Simulation summary

Ag3CuIn2 (space group Pm); PBEsol (remark: doubtful); density of states within about 0.4 eV of the Fermi level 0.255 states/eV per atom
Ca3Mg2Cu2As4 (calcium magnesium copper arsenide) (space group P-3m1); PBEsol; volume 21 Å³/atom
α-Bi2SeO5, +3% biaxial strain in the (001) plane; rVV10; energy relative to the unstrained cell 7.203 meV/atom; mean in-plane stress, positive in tension 2.143 GPa
MgRh2CuB (magnesium rhodium copper boride) (space group P4/mmm); HSE06; volume 13 Å³/atom
TeSe (space group C2); PBEsol; shear modulus (Hill average) 20.20 GPa; Young's modulus (Hill average) 50.17 GPa; highest zone-centre vibration of the computed cell 176.9 cm⁻¹; Poisson's ratio (Hill average) 0.242; longitudinal speed of sound in a polycrystal 3.108 km/s; transverse speed of sound in a polycrystal 1.814 km/s
intermetallic MgLa2 (space group Cmcm); PET-MAD-S 1.6 (machine-learned potential) (remark: doubtful: it relaxed to a cell whose proportions differ from the given one's by over 8%); lowest optical phonon at the zone centre (negative if imaginary) 31.63 cm⁻¹
HgZn3STe3 (space group P3m1); HSE12; volume 28 Å³/atom
CsNaZnS2 (cesium sodium zinc sulfide) (space group I-4m2); PBEsol0; calculated smallest direct gap 3.748 eV
BeCu2BrCl3 (space group Cm), -0.8% biaxial strain in the (010) plane; r2SCAN; energy relative to the unstrained cell 0.431 meV/atom; mean in-plane stress, positive in tension -0.418 GPa
Al3CoNi2 (space group P4/mmm); PET-OMat-S (machine-learned potential); volume 12 Å³/atom
T′-lanthanum cuprate (space group I4/mmm), -1% biaxial strain in the (001) plane; PBEsol; volume 14 Å³/atom; vs observed: unstrained La2CuO4 (Cmce): volume 13.58 Å³/atom (diffraction)
Hf3ZrV2N6 (hafnium zirconium vanadium nitride) (space group P-6m2), on the lattice of Hf3ZrNb2N6; r2SCAN; mean distance to the nearest neighbour 2.229 Å; mean distance from the V site to its 6 nearest neighbours 2.187 Å
AuCu2VSe4 (gold copper vanadium selenide) (space group P-42m); PBEsol+U; volume 23 Å³/atom
LaInO (lanthanum indium oxide) (space group P4/nmm); PBEsol+U; density of states within about 0.4 eV of the Fermi level 0.427 states/eV per atom
HfSi3CGe3 (space group R3m); GFN1-xTB (tight binding); bulk modulus 82 GPa
LaScO2 (lanthanum scandium oxide) (space group R-3m), at 12 GPa; r2SCAN; volume 18 Å³/atom
intermetallic Fe2PdAl3 (space group P-3m1); PBEsol; density of states within about 0.4 eV of the Fermi level 0.777 states/eV per atom; shear modulus (Hill average) 115.2 GPa; Young's modulus (Hill average) 286.7 GPa; highest zone-centre vibration of the computed cell 368.2 cm⁻¹; energy of mixing from FeAl and PdAl in the Pm-3m structure 2.773 meV/atom; Poisson's ratio (Hill average) 0.244
SrZn2Y (space group Fm-3m); LDA; density of states within about 0.2 eV of the Fermi level 0.643 states/eV per atom; mean Fermi velocity 4.599 10⁵ m/s; shear modulus (Hill average) 28.77 GPa; Young's modulus (Hill average) 72.64 GPa; elastic constant C11 79.63 GPa; elastic constant C12 36.63 GPa
SrPbO3 (space group R-3); HSE06; formation energy -1.7 eV/atom; vs observed: SrPbO3 (Pnma): formation enthalpy -949.4 kJ/mol (powder, 298.15 K, isoperibol solution calorimetry in 6M HCl)
HfTiSe2Te2 (space group P3m1); r2SCAN+rVV10; volume 27 Å³/atom
ZrW2S6 (zirconium tungsten sulfide) (space group C2/m); vdW-DF2; calculated band gap 0.0 eV
Hg3ZnSeTe3 (space group Pmm2), +1.6% biaxial strain in the (001) plane; r2SCAN; energy relative to the unstrained cell 2.112 meV/atom; mean in-plane stress, positive in tension 0.622 GPa
rhombohedral potassium niobium oxide; LDA (VWN); calculated smallest direct gap 3.400 eV
Al2SnTe (aluminum tin telluride) (space group I-42d); PBEsol; calculated band gap 1.1 eV
Cs6Te2SeS (space group P3); optB86b-vdW (remark: doubtful); mean electron effective mass 0.65 m_e
intermetallic MgRhGa (space group P-62m); PBEsol; density of states within about 0.2 eV of the Fermi level 0.372 states/eV per atom
BeGaAlTe4 (beryllium gallium aluminum telluride) (space group I-4), +1.6% biaxial strain in the (001) plane; WC; calculated band gap 1.2 eV
ScBi2SbSe2Te4 (space group Pm); r2SCAN+D3(BJ); density 6.598 g/cm³; mean distance to the nearest neighbour 2.856 Å; lattice constant a 7.408 Å; lattice constant b 4.182 Å; lattice constant c 10.49 Å; β of the conventional cell 104.1 °
intermetallic AlSc2In (space group Pmmm); r2SCAN; formation energy -0.5 eV/atom
W3Mo3SnGe (tungsten molybdenum tin germanide) (space group R3), on the lattice of Nb3Mo3SnGe; optB88-vdW; density of states within about 0.2 eV of the Fermi level 0.528 states/eV per atom
ScCuHfS4 (space group Imma); PBEsol; lowest optical phonon at the zone centre (negative if imaginary) 62.32 cm⁻¹
Ba2Cr2OSe2F2 (space group I4/mmm); HSE06 (remark: not the ground state); lowest optical phonon at the zone centre (negative if imaginary) 18.67 cm⁻¹